Simulation summary

At the r2SCAN+U level, V3HfO9 in C2, monoclinic shows a mean atomic volume of 13.5 Å3/atom.

At the r2SCAN+rVV10 level, LiSiBO4 in I-4, tetragonal shows a bulk modulus B of 105 GPa.

At the G0W0@r2SCAN (with r2SCAN's spin-orbit coupling added) level, WBa2O5 in P1, triclinic shows a smallest direct bandgap in single-shot GW (G₀W₀) with spin–orbit effects of 5.49 eV and a computed ΔEg (direct minus fundamental, SOC-corrected G0W0) of 0.15 eV.

At the DFT-HSE06 level, Li2NaAsO4 in Pmn21, orthorhombic shows a computed E_gap of 6.16 eV.

According to an optimally tuned hybrid (PBE-based), PtBaF6 in R-3, rhombohedral has a tuned SR EXX fraction of 40.4 % and a spread Ω of the Wannier function used in the optimal tuning of 2.52 Å².

At the r2SCAN+rVV10 level, Y2SiTe in R-3m shows a mass per unit volume of 5.08 g/cm³, an E_hull (compound itself excluded from the hull) of 17 meV atom⁻¹, an E_coh per atom of 5.31 eV per atom and a N(EF) of 0.12 per eV per atom.

According to DFT-HSE06, KYMnWO6 in P21 has a computed minimum direct energy gap of 3.48 eV.

At the DFT-r2SCAN level, LaMg3Ni in P21/m shows a mean atomic volume of 22.7 Å3/atom.

At the DFT-r2SCAN level, delafossite YCuO2 in R-3m shows a relative mass loss Δm/m0 for the first O2 release step of 4.3 %.

According to G0W0 with the Bethe-Salpeter equation (from r2SCAN), Al2Ba3N4 in Pnna, orthorhombic has a lowest zero-momentum exciton energy EX (G0W0/BSE) of 2.66 eV and a computed Eb of the optical-gap exciton of 0.23 eV.

According to r2SCAN+rVV10, PdAuO2 in C2/m has a net spin moment of 0.00 μB/atom.

According to DFT-r2SCAN, BeTa4B3 in Pmm2, orthorhombic has a computed E_gap of 0.00 eV.

According to DFT-r2SCAN, olivine-type Mg2SiS4 in Pnma, orthorhombic has a mass per unit volume of 2.43 g/cm³, an E_hull (compound itself excluded from the hull) of -44 meV atom⁻¹ and an E_coh per atom of 4.17 eV per atom.

At the r2SCANh level, NaCu2NbS4 in Ama2 shows a mean atomic volume of 24.0 Å3/atom. In experiments on it, the volume is 23.40 Å³/atom (150 K, diffraction).

At the DFT-r2SCAN level, the (110) K2SiN2 surface in Ibam, orthorhombic shows a work function φ of 1.63 eV.

According to DFT-r2SCAN, Ti3MoB4 in Pm has a mean atomic volume of 10.4 Å3/atom.